Within r²SCAN, LaZnSn₂Si (I4mm) is found to have a ρλ along the c-axis of 77.18 10⁻¹⁶ Ω m².
Within r²SCAN, CsCuF₅ (C2/m) (lattice fixed to that of CsAgF₅) (remark: without LO-TO splitting) is found to have a highest-frequency Γ mode without LO–TO splitting of 667 1/cm.
Within r²SCAN, Li₂YSbSe₄ (P2/m) is found to have an enthalpy of formation of -1.33 eV/atom.
LiMgSb (P63mc) was studied in r²SCAN, where its orientation-averaged phonon thermal conductivity at 300 K equals 4.808 W/m·K, its lattice thermal conductivity κ⊥ (normal to c) at 300 K equals 4.638 W/m·K and its average lattice thermal conductivity of the isotopically pure crystal at 300 K equals 4.856 W/m·K.
MgCd₃SeTe₃ (P3m1) was studied in GGA-PBEsol, where its compression modulus equals 42 GPa.
Within SevenNet-l3i5 (machine-learned potential), BaMgBiH (P4/nmm) is found to have a compression modulus of 31 GPa.
Within r²SCAN, AuIn3As2Te2 (P-4m2) is found to have a frequency of the lowest Γ-point optical mode (negative values denote imaginary frequencies) of 15.73 1/cm.
Within r²SCAN, MgHgZnCdTe₄ (Cm) is found to have an average volume per atom of 33.2 Å³ per atom.
cubic MgZrF₆ was studied in LDA, where its average volume per atom equals 15.3 Å³ per atom.
Within HSE, Cu₂PS₄ (I4̄2m) (biaxial ε∥ = +1.2%, (001) plane) is found to have an average DOS within approximately ±0.2 eV of the Fermi level of 0.555 states/eV per atom, an elastic strain energy of 0.786 meV/atom and a mean in-plane stress (negative in compression) of 0.596 GPa.
Within HSE, IrPt₄ (I4/m) is found to have a frequency of the lowest Γ-point optical mode (negative values denote imaginary frequencies) of 82.44 1/cm.
Al₄PtNi (P2/m) was studied in HSE, where its average DOS within approximately ±0.4 eV of the Fermi level equals 0.266 states/eV per atom.
Within r2SCAN+SOC, PbGe₂Si₂ (Imm2) is found to have a theoretical band gap of 0.00 eV.
BaSrAuP (F4̄3m) was studied in MACE-MPA-0 (machine-learned potential), where its polycrystalline longitudinal elastic wave velocity vl equals 2.999 km/s, its transverse acoustic velocity vT in polycrystalline form equals 1.656 km/s and its Debye temperature ΘD from the average sound velocity equals 178.2 K.
Zr₂NiAs₄ (P4̄m2) was studied in r²SCAN, where its enthalpy of formation equals -0.89 eV/atom.
Rb₂PdO₂ (Immm) was studied in r²SCAN, where its low-frequency dielectric constant equals 9.3.
Within WC, Mg₂Rh₄AlSi (P4/mmm) (remark: doubtful: it includes the strain energy of another functional's geometry) is found to have an enthalpy of formation of -0.82 eV/atom.
hexagonal Fe₃Sn (uniaxially strained by +0.5% along [11̄00]) was studied in GGA-PBEsol, where its average volume per atom equals 13.2 Å³ per atom. In experiments on unstrained Fe3Sn (P63/mmc), the volume is 13.98 Å³/atom (diffraction).
LaAu₂AgGa₂ (P3̄m1) was studied in AM05, where its average volume per atom equals 19.9 Å³ per atom.
ScTe (P63/mmc) (at 4.5 GPa) was studied in LDA, where its average DOS within approximately ±0.2 eV of the Fermi level equals 0.479 states/eV per atom.
Within r²SCAN, MgZn₂Se₃ (Cm) is found to have an average volume per atom of 23.9 Å³ per atom.
beta-cristobalite SiO2 (I-42d) (-0.8% biaxial strain in the (001) plane) was studied in LDA, where its theoretical band gap equals 5.80 eV. As measured, unstrained SiO2 (amorphous, fused silica) has a band gap of 8.9 eV.
ZnBi₂ZrO₆ (R3) was studied in r2SCAN+D3(BJ)-ATM, where its theoretical band gap equals 3.46 eV.
Within GGA-PBEsol, Cd4Hg2Se2TeS3 (C2) (remark: without LO-TO splitting) is found to have a highest-frequency Γ mode without LO–TO splitting of 269 1/cm.